First-principles data

PBE0@PBE gives SrBiO2I (Cmcm) a theoretical band gap of 4.53 eV.
DFT-PBEsol gives the magnesium zinc tin selenide MgZnSnSe4 (I-4) a theoretical smallest direct gap of 1.194 eV.
rigid-ion Morse (force field) gives LiFeO2 (P63mc) (+0.75% biaxial strain in the (0001) plane) (remark: not the ground state) an energy relative to the unstrained cell of 1.291 meV/atom and a mean in-plane stress, positive in tension of 3.179 GPa.
DFT (LDA) gives intermetallic NiCuAl2 (P4/mmm) a formation energy of -0.47 eV per atom.
DFT-PBE gives Zr3Si3N8 (P-6) a lowest optical phonon at the zone centre (negative if imaginary) of -100.6 cm⁻¹ and a mean electronic relative permittivity of 5.965.
DFT-r2SCAN gives intermetallic Cu4Al3 (C2/m) a lattice constant a of 8.490 Å, a lattice constant b of 2.740 Å, a lattice constant c of 7.722 Å, a density of 6.207 g/cm³, a mean distance to the nearest neighbour of 2.537 Å and a β of the conventional cell of 93.43 °. In the lab, Cu4Al3 (ζ) shows a density of 5.6 g/cm³.
SevenNet-l3i5 (machine-learned potential) gives Sc2CO (P-6m2) a volume of 14.2 Å³ per atom.
DFT-PBEsol gives the cesium potassium magnesium sulfide CsKMgS2 (P-4m2) a lowest optical phonon at the zone centre (negative if imaginary) of 42.13 cm⁻¹, a mean electronic relative permittivity of 4.236, a long-wavelength refractive index (mean over directions) of 2.058 and a birefringence (extraordinary less ordinary index) of 0.050.
HSE06@PBE gives CdCl2 (R-3m) (+4.5% biaxial strain in the (0001) plane) a theoretical smallest direct gap of 4.368 eV. In the lab, unstrained CdCl2 (R-3m) shows a band gap of 6.4 eV (single crystal, near-normal-incidence reflectance).
SevenNet-l3i5+D3(BJ) (machine-learned potential) predicts that the cadmium zinc selenide CdZn4Se5 (R3m) has a formation energy of -0.63 eV per atom.
DFT-PBEsol predicts that the hafnium tungsten carbide HfWC (Pnma) has a volume of 13.7 Å³ per atom.
PBE+D4 gives BiSe (Fm-3m) a density of states within about 0.2 eV of the Fermi level of 0.727 states/eV per atom and a mean Fermi velocity of 9.832 10⁵ m/s.
DFT-PBEsol predicts that 10H-zinc(II) sulfide (+0.5% biaxial strain parallel to (0001)) has a mean electron effective mass of 0.17 electron masses. When unstrained ZnS (hexagonal (C6v)) is measured, the electron mass is 0.28 m_e (single crystal).
DFT-r2SCAN gives the cadmium manganese selenide CdMnSe2 (Cm) (+2.25% [001] uniaxial strain) a largest spin moment on one atom of 4.234 μB.
DFT-PBEsol gives a sheet of Bi3SbSe2Te4 (-0.75% biaxial strain in its plane) a mean distance to the nearest neighbour of 2.956 Å, a height between the outermost atoms of 7.410 Å, a shortest distance from Se to its first shell of neighbours of 2.837 Å and a longest distance from Se to its first shell of neighbours of 2.866 Å.
MACE-MPA-0 (machine-learned potential) gives Mn3Ag2Cu5 (P4/mmm) a volume of 14.0 Å³ per atom.
DFT-PBEsol gives GaAl2N3 (Cm) (-1.5% biaxial strain in the (010) plane) a mean electron effective mass of 0.28 electron masses.
DFT-PBEsol gives HfSnSi2O8 (I-4m2) a hole mass (harmonic mean over directions) of 2.233 m_e.
DFT-r2SCAN predicts that MnP-type chromium monophosphide (Pnma) (-0.75% biaxial strain parallel to (001)) has a density of states within about 0.2 eV of the Fermi level of 0.742 states/eV per atom, an energy relative to the unstrained cell of 1.711 meV/atom and a mean in-plane stress, positive in tension of -3.020 GPa.
r2SCAN+rVV10 predicts that PtS2 (P-3m1) (remark: doubtful: it relaxed to a cell whose proportions differ from the given one's by over 8%) has a volume of 18.7 Å³ per atom. Experimentally, it has a volume of 18.26 Å³/atom (diffraction).
EAM (force field) gives intermetallic NiAgCu2 (P2_1/m) (-2% biaxial strain parallel to (010)) a volume of 13.2 Å³ per atom.
DFT-PBEsol gives the rubidium copper bismuth chloride Rb2CuBiCl6 (P-3m1) a theoretical band gap of 1.94 eV.
AM05 predicts that the potassium tantalum sulfide KTaS3 (R3m) (under 8 GPa) (remark: doubtful: the gap is so narrow that the bands may be crossed or inverted) has a theoretical smallest direct gap of 1.225 eV.
DFT-PBEsol gives a nanosheet of GeSSe (biaxially strained in plane by +1%) (remark: doubtful) an electron affinity of 5.96 eV.